First-principles data

Nb6Cr (space group C2/m) (+1% uniaxial strain along [100]) was studied in HSE06, where its volume equals 17.0 Å³/atom.
SrZn5 (space group P6/mmm, no. 191) was studied in SOGGA11, where its volume equals 21.9 Å³/atom. Experimentally, SrZn5 (Pnma) has a volume of 19.59 Å³/atom (diffraction).
Within HSE06, TaSi2 (space group Cmcm) is found to have a volume of 14.9 Å³/atom. Experiment gives TaSi2 (P6422) a volume of 14.47 Å³/atom (diffraction).
TiF (space group R-3m, no. 166) (under biaxial strain of -1% in the (0001) plane) was studied in HSE06+D3(BJ), where its volume equals 12.3 Å³/atom.
Within PET-OMAD-S (machine-learned potential), ZrAg2In (space group F-43m, no. 216) is found to have a volume of 18.9 Å³/atom.
Sc2GeTe (space group P63/mmc, no. 194) was studied in LDA, where its volume equals 21.8 Å³/atom.
Within r2SCAN, ScTe (space group P-6m2) is found to have a volume of 25.5 Å³/atom. When ScTe (P63/mmc) is measured, the volume is 24.71 Å³/atom (293 K, diffraction).
tetragonal BaPbO3 (space group I4/mcm) was studied in Hartree-Fock+SOC, where its volume equals 15.3 Å³/atom. Experiment gives BaPbO3 (C2/m) a volume of 15.47 Å³/atom (diffraction).
TiTa2W3N6 (space group P3m1, no. 156) was studied in r2SCAN, where its volume equals 10.3 Å³/atom.
HfPt6Si4 (space group P-6m2) was studied in r2SCAN, where its volume equals 15.3 Å³/atom.
Within PBEsol, Au2SnS3 (space group Cc, no. 9) is found to have a volume of 22.8 Å³/atom.
SiO2 (space group Ama2, no. 40) was studied in HSE06, where its volume equals 15.5 Å³/atom. Experimentally, SiO2 (P3121) has a volume of 12.58 Å³/atom (diffraction).
La2O3 (space group R-3c) was studied in PBEsol, where its volume equals 17.1 Å³/atom. In the lab, La2O3 (Ia-3) shows a volume of 18.62 Å³/atom (diffraction).
rock-salt HfC (space group Fm-3m) (+3% biaxial strain in the (111) plane) was studied in PET-OMAD-S (machine-learned potential), where its volume equals 12.7 Å³/atom.
ordered Ga0.2Al0.8N (space group I-4, no. 82) was studied in optPBE-vdW, where its volume equals 10.9 Å³/atom.
TaSnSe2 (space group P-6m2, no. 187) (ε_[1-100] = -1.5%, uniaxial) was studied in HSE06, where its volume equals 23.1 Å³/atom.